Calculated properties

At the DFT (PBEsol) level, AlFeSi2 [Cmcm] (ε_[001] = +4.5%, uniaxial) shows an average DOS within approximately ±0.2 eV of the Fermi level of 0.404 states/eV per atom, a strain-induced change in total energy of 17.82 meV atom⁻¹ and a σ_uniaxial (tensile > 0) of 9.385 GPa. At the LDA (VWN) level, Co3Ni2Cu [P3m1] shows an average DOS within approximately ±0.2 eV of the Fermi level of 0.987 states/eV per atom, a spin polarization near the Fermi level of -65.18 % and a maximum local spin moment of 1.658 Bohr magnetons. At the PET-OMat-S (machine-learned potential) level, Ga2Sc2YN5 [I4/mmm] shows a formation energy from the elements of -1.03 eV per atom. According to PET-OMat-S (machine-learned potential), Al3Ga4N3As4 [Imm2] (+3% isotropic strain within the (010) plane) has a volume per atom of 18.3 Å³ per atom. At the HSE06 hybrid DFT level, Bi3Ga2AlCd3Te3 [Cm] (ordered Cm structure with 56% unlike-atom pairs) (remark: doubtful: it includes the strain energy of another functional's geometry) shows an E_rel (reference: Cm ordering, 67% unlike pairs) of -0.109 meV atom⁻¹. At the HSE06 hybrid DFT level, Al5PtCo4 [P4/mmm] (+1.6% isotropic strain within the (001) plane) shows a computed energy band gap of 0.00 eV. When unstrained TaS2 (P63/mmc) is measured, the volume is 19.18 Å³/atom (diffraction). At the optB88-vdW level, 2H-tantalum(IV) sulfide (+0.5% isotropic strain within the (0001) plane) shows a volume per atom of 19.7 Å³ per atom. At the SevenNet-l3i5 (machine-learned potential) level, NiAg [P4/mmm] shows a c44 of 81.89 GPa, a ν_VRH of 0.326, a longitudinal sound speed in the polycrystalline material of 4.613 km s⁻¹, a v_t (polycrystal) of 2.342 km s⁻¹ and a θ_D from elastic constants of 320.5 K. At the PET-MAD-S 1.6 (machine-learned potential) level, Ba3SiF2 [Immm] shows a minimum optical phonon frequency ω_min at the Γ point (imaginary modes negative) of -84.02 cm^-1. According to r2SCAN meta-GGA, Ag2Cu7 [Immm] has an average DOS within approximately ±0.2 eV of the Fermi level of 0.266 states/eV per atom, an isotropic shear modulus μ (Hill approximation) of 35.24 GPa, a Young's modulus (Voigt–Reuss–Hill average) of 97.45 GPa, a ν_VRH of 0.383, a longitudinal sound speed in the polycrystalline material of 4.418 km s⁻¹ and a v_t (polycrystal) of 1.925 km s⁻¹. According to DFT (PBEsol), La3YIn4 [P4/mmm] has a volume per atom of 28.4 Å³ per atom. According to DFT (PBEsol), Pb2Zn2Ba3Si2 [Cm] has a bulk modulus K of 42 GPa. According to DFT (PBEsol), zinc tin diphosphide (ZnSnP2) [Aem2] has a conduction-band effective mass of 0.06 m_e. According to HSE06 hybrid DFT, cobalt mononitride (CoN) [P-6m2] has an average DOS within approximately ±0.2 eV of the Fermi level of 0.299 states/eV per atom and an average band velocity magnitude at E_F of 6.577 10⁵ m/s. According to DFT-LDA, NbVCrN3 [I4mm] has a net magnetization of 0.24 μB/atom. At the r2SCAN meta-GGA level, TaW5Mo4 [P4/mmm] (+3% biaxial strain in the (001) plane) (remark: doubtful) shows an average DOS within approximately ±0.2 eV of the Fermi level of 0.482 states/eV per atom.